Calculated properties

| Formula | Symmetry | System | Functional | Remark | Result |
|---|---|---|---|---|---|
| rocksaline MgMoN2 | - | - | HSE06 | - | computed smallest valence-to-conduction band separation at the same k-point 2.38 eV |
| zinc-doped GaAs with a dopant concentration of 10^16.1 cm⁻³, annealed at 400 °C after growth at 750 °C, an anion share of 0.2 and a hydrogen partial pressure of 10^−1 bar | - | - | VASP (PBEsol) | in holes, at the solubility limit | log10 of the doping limit per cubic centimeter 20.25 |
| MgZrF6 | Fm-3m | - | a hybrid's calculation of manganese's light (HSE06 ΔSCF on r2SCAN+U's structure, scaled to measurement) | - | photon energy of Mn(II) emission 2.16 eV |
| triclinic Pb5Zn2F14 (lead zinc fluoride) | P-1, no. 2 | - | r²SCAN | - | formation enthalpy -2.5 eV atom⁻¹ |
| HSi–Si(NH2) dimer structure (ε = −0.5%) | - | - | r2SCAN ΔSCF with a full core hole | - | left-atom Si 2p core level shift 0.26 eV; Si(2p) core-electron binding energy shift at the right atom 0.62 eV |
| Ga3InAs4 on GaAs at +0% strain, anion first | - | - | PBEsol | - | magnitude of the barrier strain 1.85 % |
| cubic Pa-Au-Hg compound PaAuHg2 | Fm-3m, no. 225 | - | r²SCAN | - | magnetic moment 0.0 μ_B/atom |
| trigonal Li2TiN2 (lithium titanium nitride) | P-3m1, no. 164 | - | r²SCAN | - | formation energy with respect to competing phases 22 meV/atom |
| monoclinic TlAlS2 (thallium aluminum sulfide) | C2/m, no. 12 | - | HSE06 | - | computed E_gap 3.3 eV |
| SiO2: α-quartz with 1 O and 1 H added, in charge state +1, structure d23bab | - | - | Our DFT code (PBEsol) | - | energy change from the start 0.88 eV |
| ZnCo2O4 | Fd-3m | (100) surface, another cut, no spin | r²SCAN | may be polar | surface energy σ 2.2 J m-2 |
| 2:1 mixed CN/CH3 monolayer on the silicon face of cubic (3C) SiC(111) at a strain of −2.5% | - | - | VASP (PBE) | - | ΔE_graft 0.581 eV per site; ionization energy 8.80 eV; electron affinity (E_vac − E_C) 7.64 eV |
| monoclinic Cs2Cu(SH)S (100) | C2/m, no. 12 | alternative termination | r2SCAN+rVV10 | - | surface energy σ 0.2 J m-2 |
| orthorhombic MgAlH5 (magnesium aluminum hydride) | C2221, no. 20 | - | HSE06 | - | computed E_gap 4.4 eV |
| BOF | Pmn21 | - | r²SCAN | - | r2SCAN-calculated ε_inf 2.30 |
| cubic Rh3In3Ge4 (rhodium indium germanide) | Im-3m, no. 229 | - | r²SCAN | - | computed E_gap 0.0 eV |